Calculated properties

Task: estimate the PET-OMAD-S (machine-learned potential) result for Cu2GeTe3 in Imm2.
Answer: average volume per atom 26.4 Å^3/atom

Q: What does DFT (r2SCAN) give for orthorhombic Cu$_{2}$HgSiS$_{4}$ in Pmn2$_{1}$, orthorhombic?
A: The average volume per atom is 19.2 Å^3/atom.

Q: What does hybrid DFT (HSE06) give for tetragonal ScCdAg$_{2}$ in P4mm, tetragonal?
A: The average volume per atom is 19.7 Å^3/atom.

Q: What does hybrid DFT (HSE06) give for HfFeIrIn in F-43m (+1.2% biaxial strain in the (110) plane)?
A: The average volume per atom is 16.2 Å^3/atom.

Task: estimate the DFT-PBEsol result for rhombohedral Ni$_{2}$PtTe$_{6}$ in R$\bar{3}$, rhombohedral.
Answer: average volume per atom 22.7 Å^3/atom

Q: What does DFT-PBEsol give for rhombohedral Mg$_{2}$Pb$_{3}$S$_{3}$Se$_{2}$ in R$\bar{3}$m, rhombohedral?
A: The average volume per atom is 23.5 Å^3/atom.

Q: What does DFT (LDA) give for ScRhPtZn in F-43m?
A: The average volume per atom is 14.5 Å^3/atom.

Q: What does DFT-PBEsol give for LiSbS in P21/m?
A: The average volume per atom is 22.7 Å^3/atom.

Q: What does DFT (r2SCAN) give for tetragonal Cs$_{2}$AlH$_{5}$ in P4/mmm, tetragonal?
A: The average volume per atom is 19.9 Å^3/atom.

Q: What does WC give for MgAgAs-type TiPtGe?
A: The average volume per atom is 17.5 Å^3/atom.

Q: What does hybrid DFT (HSE06) give for hexagonal SrRhP in P$\bar{6}$m2, hexagonal?
A: The average volume per atom is 21.4 Å^3/atom.

Task: estimate the DFT-PBEsol result for rhombohedral RaSrSTe in R3m, rhombohedral (uniaxial strain ε = +2% along [0001]).
Answer: average volume per atom 35.5 Å^3/atom

Task: estimate the r2SCAN+D3(BJ) result for hexagonal KAgF$_{2}$ in P6$_{3}$/mmc, hexagonal (+3% equibiaxial strain in (11$\bar{2}$0)).
Answer: average volume per atom 16.4 Å^3/atom

Q: What does rVV10 give for orthorhombic ZnBe$_{4}$S$_{2}$Se$_{3}$ in Imm2, orthorhombic?
A: The average volume per atom is 17.5 Å^3/atom.

Task: estimate the DFT-PBEsol result for trigonal ScLa in P$\bar{3}$m1, trigonal.
Answer: average volume per atom 28.7 Å^3/atom

Q: What does MS1 give for orthorhombic RbO$_{2}$Cl in Cmcm, orthorhombic?
A: The average volume per atom is 21.2 Å^3/atom.

Q: What does DFT-PBEsol give for Cs3CuF6 in P-1?
A: The average volume per atom is 20.1 Å^3/atom.

Q: What does PET-OMat-S (machine-learned potential) give for tetragonal TiZr$_{5}$N$_{6}$ in P4/mmm, tetragonal?
A: The average volume per atom is 11.8 Å^3/atom.

Q: What does hybrid DFT (HSE06) give for Co2FeAl in Fm-3m (+0.75% uniaxial strain along [111])?
A: The average volume per atom is 11.6 Å^3/atom.

Task: estimate the DFT (r2SCAN) result for monoclinic ordered Mo$_{0.25}$W$_{0.75}$O$_{3}$ in Pm, monoclinic.
Answer: average volume per atom 14.0 Å^3/atom

Task: estimate the MS1 result for tetragonal TaNbMo$_{3}$ in I4mm, tetragonal.
Answer: average volume per atom 16.3 Å^3/atom

Q: What does SCAN+rVV10 give for chalcopyrite BeSnAs$_{2}$ in I$\bar{4}$2d, tetragonal?
A: The average volume per atom is 22.0 Å^3/atom.

Q: What does TM give for MoB3 in R-3m?
A: The average volume per atom is 9.1 Å^3/atom.

Task: estimate the DFT (LDA) result for ReB2-type RuB2 in P63/mmc (+1% uniaxial strain along [0001]).
Answer: average volume per atom 8.6 Å^3/atom
Experiment gives unstrained RuB2 (Pmmn) a volume of 8.97 Å³/atom (diffraction).

Q: What does hybrid DFT (HSE06) give for rhombohedral Ta$_{2}$W$_{3}$Mn in R$\bar{3}$m, rhombohedral (remark: doubtful)?
A: The average volume per atom is 16.7 Å^3/atom.

Task: estimate the DFT-PBEsol result for Ge3Si5 in P-4m2.
Answer: average volume per atom 20.9 Å^3/atom

Q: What does SevenNet-l3i5 (machine-learned potential) give for rhombohedral BiTlF$_{6}$ in R$\bar{3}$, rhombohedral?
A: The average volume per atom is 19.5 Å^3/atom.

Task: estimate the SCAN result for cubic Fe$_{3}$PdC in Pm$\bar{3}$m, cubic.
Answer: average volume per atom 11.5 Å^3/atom

Task: estimate the DFT-PBEsol result for rhombohedral PbHg$_{2}$ZnS$_{4}$ in R3m, rhombohedral.
Answer: average volume per atom 25.6 Å^3/atom

Q: What does MACE-MPA-0+D3(BJ) (machine-learned potential) give for stannite Cu2ZnGeS4 in I-42m (+1.6% uniaxial strain along [001])?
A: The average volume per atom is 18.4 Å^3/atom.

Q: What does DFT-PBEsol give for rhombohedral CsScTe$_{2}$ in R$\bar{3}$m, rhombohedral?
A: The average volume per atom is 34.4 Å^3/atom.

Task: estimate the DFT (r2SCAN) result for Pt4Zn3Al in I4/mmm.
Answer: average volume per atom 14.2 Å^3/atom